Calculated properties

DFT-PBEsol predicts that the (010) surface of Ga3Al2P5 [Imm2] (9.6 Å film) has a surface energy of 0.86 J/m2.
DFT-r2SCAN predicts that Cu substituting for Ir (Cu_Ir) (site 2 of 2) in V3MnIr4 [Cmmm] (substituted fraction x = 1/16) (remark: doubtful) has a lattice parameter a of 7.226 Å, a b-axis length of 7.796 Å, a lattice constant c of 3.887 Å, a mean distance between the dopant and its 12 nearest neighbours of 2.681 Å and a per-atom volume change ΔV/V0 of -0.344 %.
vdW-DF predicts that LaPd2Au [Pmma] has a density of electronic states g(E) within roughly 0.2 eV on either side of the Fermi level of 0.299 states/eV per atom.
DFT-PBEsol predicts that Ag2Zn2TeO6 [C2/m] has a directional harmonic mean hole mass ⟨1/mh*⟩⁻¹ of 1.639 m₀ and a median of the energy distribution of optical transitions of 6.642 eV.
DFT-r2SCAN gives VSn2 [P6422] a magnetic moment per atom of 0.33 μB per atom.
MACE-MPA-0 (machine-learned potential) predicts that a neutral In vacancy (VIn) in Ni5InP [P4/mmm] (relative to the pure elements, supercell of 28 atoms) has a formation energy E_f of 2.67 eV.
DFT-HSE06 gives a neutral Sr interstitial in Cs2Sr2AsSb [P4mm] (24-atom cell, from the pure elements) (remark: doubtful: it includes the strain energy of another functional's geometry) a formation energy E_f of 1.64 eV.
r2SCAN+rVV10 gives L10 NiFe [P4/mmm] a density of electronic states g(E) within roughly 0.4 eV on either side of the Fermi level of 0.628 states/eV per atom, a spin polarization near EF of -57.09 % and a maximum local spin moment of 2.956 Bohr magnetons. Experimentally, NiFe (alloy, Fm-3m) has an ordered moment of 2.6 μB (for Fe, neutron diffuse scattering).